{"formula": "Mo2NdO7", "sg": "Cmcm", "xc": "r2SCAN+rVV10, harmonic", "r2SCAN frequency of the lowest optical mode at Γ (negative values denote imaginary frequencies) [cm^-1]": -34, "r2SCAN maximum zone-center phonon frequency without the nonanalytic correction [cm^-1]": 1055, "lowest phonon frequency at cell-doubling wave vectors from r2SCAN (negative values denote imaginary modes) [cm^-1]": -52, "largest-magnitude imaginary frequency in the r2SCAN phonon spectrum (shown as negative, 0 if none) [cm^-1]": -52, "maximum phonon frequency (r2SCAN) [cm^-1]": 1055}
{"formula": "barium oxide", "sg": "P-43m", "xc": "r2SCAN, harmonic", "r2SCAN frequency of the lowest optical mode at Γ (negative values denote imaginary frequencies) [cm^-1]": 72, "r2SCAN maximum zone-center phonon frequency without the nonanalytic correction [cm^-1]": 452, "lowest phonon frequency at cell-doubling wave vectors from r2SCAN (negative values denote imaginary modes) [cm^-1]": -20, "largest-magnitude imaginary frequency in the r2SCAN phonon spectrum (shown as negative, 0 if none) [cm^-1]": -20, "maximum phonon frequency (r2SCAN) [cm^-1]": 476, "measured": "BaO (Fm-3m): highest zone-centre phonon 146 cm⁻¹ (infrared TO mode)"}
{"formula": "Mo3N8W", "sg": "P-6m2", "xc": "r2SCAN, harmonic", "r2SCAN frequency of the lowest optical mode at Γ (negative values denote imaginary frequencies) [cm^-1]": 95, "r2SCAN maximum zone-center phonon frequency without the nonanalytic correction [cm^-1]": 1125, "lowest phonon frequency at cell-doubling wave vectors from r2SCAN (negative values denote imaginary modes) [cm^-1]": 50, "largest-magnitude imaginary frequency in the r2SCAN phonon spectrum (shown as negative, 0 if none) [cm^-1]": 0, "maximum phonon frequency (r2SCAN) [cm^-1]": 1125, "mode-averaged phonon frequency ω_avg from the r2SCAN meta-GGA [cm^-1]": 545}
{"formula": "triuranium silicide", "sg": "I4/mmm", "case": "element: U", "xc": "r2SCAN, harmonic", "r2SCAN frequency of the lowest optical mode at Γ (negative values denote imaginary frequencies) [cm^-1]": 42, "r2SCAN maximum zone-center phonon frequency without the nonanalytic correction [cm^-1]": 298, "lowest phonon frequency at cell-doubling wave vectors from r2SCAN (negative values denote imaginary modes) [cm^-1]": 58, "largest-magnitude imaginary frequency in the r2SCAN phonon spectrum (shown as negative, 0 if none) [cm^-1]": 0, "maximum phonon frequency (r2SCAN) [cm^-1]": 298, "mode-averaged phonon frequency ω_avg from the r2SCAN meta-GGA [cm^-1]": 140}